With DFT (r2SCAN), we obtain for reidite (ZrSiO4) in I41/a (at 4 GPa) a mean atomic volume of 9.7 Å^3/atom. Experiment gives ZrSiO4 (I41/a) at ambient pressure a volume of 9.81 Å³/atom (diffraction).

Calculations on Rb3KZn2Pb2 in Pm (-2.25% biaxial strain in the (001) plane, other dimensions held) with DFT (r2SCAN) yield a mean distance to the closest neighbouring atom of 3.202 Å, a shortest Zn–neighbor distance in the first coordination shell of 2.643 Å and a longest Zn bond length in the first coordination shell of 2.644 Å.